hybrid DFT (HSE06) predicts that CsGeBiCl<sub>6</sub> in P312, No. 149 has an E<sub>f</sub> of -1.23 eV per atom.
DFT (LDA) predicts that the cobalt nickel germanide Co<sub>3</sub>Ni<sub>5</sub>Ge<sub>4</sub> in P3m1, No. 156 has a theoretical bandgap energy of 0.00 eV.
DFT (r2SCAN) predicts that CoPt2Cu3 in Pmmm has an E<sub>f</sub> of -0.12 eV per atom.
MVS gives Ag<sub>2</sub>PbSiSe<sub>2</sub>Te<sub>2</sub> in C2, No. 5 a theoretical bandgap energy of 1.39 eV.
r2SCAN+rVV10 predicts that the tin platinum selenide SnPt<sub>2</sub>Se<sub>6</sub> in C2/m, No. 12 has a conduction-band effective mass of 0.42 m₀.
PBEsol+SOC predicts that YSb2 in P4/nmm has a DOS near E<sub>F</sub> (about ±0.4 eV) of 0.559 states/eV per atom.
DFT (PBEsol) gives nickeline (NiAs) in P63/mmc (+3% biaxial strain in the (10-10) plane) (remark: without LO-TO splitting) a highest phonon wavenumber at q = 0 (without LO–TO splitting) of 257 cm-1.
OFR2 predicts that CoV in Pm-3m (+1% uniaxial strain along [110]) has a net spin moment of 0.98 μB per atom.
DFT (r2SCAN) gives the calcium ruthenium copper silicide CaRuCuSi<sub>2</sub> in I-4m2, No. 119 a theoretical bandgap energy of 0.00 eV.
SevenNet-0 (machine-learned potential) predicts that intermetallic TiWIr<sub>6</sub> in P-6m2, No. 187 has an E<sub>f</sub> of -0.55 eV per atom.
DFT (r2SCAN) gives the indium manganese zirconium sulfide In<sub>2</sub>MnZr<sub>2</sub>S<sub>6</sub> in C2/m, No. 12 (remark: doubtful: it includes the strain energy of another functional's geometry) an E<sub>f</sub> of -1.27 eV per atom.
SevenNet-0+D3(BJ) (machine-learned potential) predicts that carbon dioxide in Pbcn, No. 60 has a cell volume per atom of 14.8 Å³/atom. Measurements on CO2 (Pa-3) find a volume of 14.82 Å³/atom (150 K, diffraction).
DFT (r2SCAN) predicts that the cadmium platinum gallium germanide Cd<sub>3</sub>PtGa<sub>3</sub>Ge<sub>2</sub> in P-62m, No. 189 (under 6 GPa) has a dilatation ΔV/V of -6.160 %.
DFT (r2SCAN) gives Cr2NbWN4 in P3m1 (under biaxial strain of +0.8% in the (0001) plane) (remark: doubtful) an E<sub>strain</sub> of 2.208 meV atom⁻¹.
DFT (r2SCAN) gives La<sub>2</sub>Ni<sub>2</sub>SnSiAs<sub>2</sub> in P4mm, No. 99 a DOS near E<sub>F</sub> (about ±0.2 eV) of 0.568 states/eV per atom, a polycrystalline shear modulus in the Voigt-Reuss-Hill approximation of 30.51 GPa, a Hill Young's modulus E<sub>H</sub> of 80.72 GPa, an elastic constant C<sub>11</sub> of 138.8 GPa, an elastic constant C<sub>12</sub> of 56.70 GPa and an elastic constant C<sub>13</sub> of 47.26 GPa.
AM05 gives the sodium silver gold telluride Na<sub>2</sub>AgAuTe<sub>2</sub> in P-6m2, No. 187 a DOS near E<sub>F</sub> (about ±0.4 eV) of 0.041 states/eV per atom.